monoclinic InGa2AlO6 [#8], under uniaxial strain of +2% in the [010] direction
functional: HSE06@PBE
computed band gap: 3.9 eV

rhombohedral Mg5Zn3O8 [#160], (0001)-plane biaxial strain: -2.25%
functional: GGA-PBEsol
energy relative to the unstrained cell: 11.46 meV/atom
mean in-plane stress, positive in tension: -8.896 GPa

tetragonal Rb2CaV4O12 [#82]
functional: PBE+U
volume: 19 Å³/atom

T′-phase Pr2CuO4
functional: r²SCAN
net magnetic moment: 0.5 μB/atom

orthorhombic TiCoSi [#62], under uniaxial strain of +3% in the [010] direction
functional: GGA-PBE
density of states within about 0.4 eV of the Fermi level: 0.816 states/eV per atom
energy relative to the unstrained cell: 6.951 meV/atom
uniaxial stress, positive in tension: 5.904 GPa

tetragonal Ca6SnGeO2 [#123]
functional: GGA-PBEsol
remark: doubtful
elastic constant C44: 52.48 GPa
Poisson's ratio (Hill average): 0.192
longitudinal speed of sound in a polycrystal: 5.866 km/s
transverse speed of sound in a polycrystal: 3.623 km/s
elastic Debye temperature: 430.3 K

rhombohedral NbCu [#166]
functional: r²SCAN
lattice constant a: 2.737 Å
lattice constant c: 14.05 Å
density: 8.548 g/cm³
mean distance to the nearest neighbour: 2.737 Å

orthorhombic Si2CGe [#31]
functional: GGA-PBEsol
lattice constant a: 3.379 Å
lattice constant b: 7.148 Å
lattice constant c: 4.867 Å
density: 3.978 g/cm³
mean distance to the nearest neighbour: 2.016 Å

monoclinic HfTaSi2O8 [#12], (100) in-plane biaxial strain of -2.25%, no out-of-plane cell relaxation
functional: r2SCAN+D3(BJ)
remark: doubtful
density of states within about 0.4 eV of the Fermi level: 0.076 states/eV per atom

trigonal Hg2CdTe3 [#156], in the Hg2ZnTe3 lattice
functional: GGA-PBEsol
remark: doubtful: the k-mesh, or the interpolation on it, may be too coarse
shear modulus (Hill average): 10.24 GPa
Young's modulus (Hill average): 28.99 GPa
elastic constant C11: 74.58 GPa
elastic constant C12: 52.92 GPa
elastic constant C13: 44.53 GPa
elastic constant C33: 81.40 GPa

monoclinic GeSi3 [#5], (001)-plane biaxial strain: -1.5%
functional: Tersoff (force field)
lowest optical phonon at the zone centre (negative if imaginary): 152.6 cm⁻¹

cubic K2LiScCl6 [#225]
functional: PET-OMat-S (machine-learned potential)
volume: 26 Å³/atom

α-Sn [#227]
functional: DFT-LDA
lattice constant a: 6.477 Å
density: 5.804 g/cm³
mean distance to the nearest neighbour: 2.804 Å
shortest distance from Sn to its first shell of neighbours: 2.804 Å
longest distance from Sn to its first shell of neighbours: 2.804 Å
experimental value: a = 6.491 Å (α, diamond, 298 K), density 5.85 g/cm³ (α (grey tin), 274 K)

face-centered cubic W
functional: GGA-PBE
density: 18.61 g/cm³
mean distance to the nearest neighbour: 2.852 Å
lattice constant a: 4.034 Å
mean distance from the W site to its 12 nearest neighbours: 2.852 Å
experimental value: W (cubic close packed, Fm-3m): a = 4.17 Å (film, evaporated on to cold surface); W (cubic, Im-3m): density 19.3 g/cm³

rhombohedral Pb7S4Se3 [#166], under uniaxial strain of +1.5% in the [0001] direction
functional: GGA-PBE
hole mass (harmonic mean over directions): 0.145 m_e
energy relative to the unstrained cell: 0.976 meV/atom
uniaxial stress, positive in tension: 0.766 GPa

monoclinic YNbO4 [#14], under uniaxial strain of -2.4% in the [001] direction
functional: GGA-PBE
volume: 13 Å³/atom
experimental value: unstrained YNbO4 (C2/c): volume 12.22 Å³/atom (diffraction)

MgCdZnTe3 [P3m1], +1% biaxial strain in the (0001) plane
functional: GGA-PBE
computed band gap: 1.0 eV

Ga3AsSb2 [P3m1]
functional: PET-OMAD-S+D3(BJ) (machine-learned potential)
volume: 26 Å³/atom

PbSiC2 [I-42d], on the lattice of SnSiC2
functional: HSE06@PBE
computed smallest direct gap: 2.346 eV

SrLaCuO4 [Cmmm], -1.6% biaxial strain in the (001) plane
functional: LDA+U
density of states within about 0.4 eV of the Fermi level: 0.262 states/eV per atom

BiVSe4 [Cmmm]
functional: GGA-PBE
remark: doubtful: it includes the strain energy of another functional's geometry
formation energy: -0.2 eV/atom

rhombohedral TiHfCN [#160]
functional: GGA-PBE
volume: 11 Å³/atom

CoNi2Cu [P2/m], -2.4% biaxial strain in the (010) plane
functional: EAM (force field)
energy relative to the unstrained cell: 13.67 meV/atom
mean in-plane stress, positive in tension: -8.344 GPa

trigonal CoNiCu2 [#156], (0001)-plane biaxial strain: -3%
functional: rSCAN
density of states within about 0.2 eV of the Fermi level: 0.690 states/eV per atom
mean Fermi velocity: 4.270 10⁵ m/s
spin polarisation near the Fermi level: -56.90 %
largest spin moment on one atom: 1.946 μB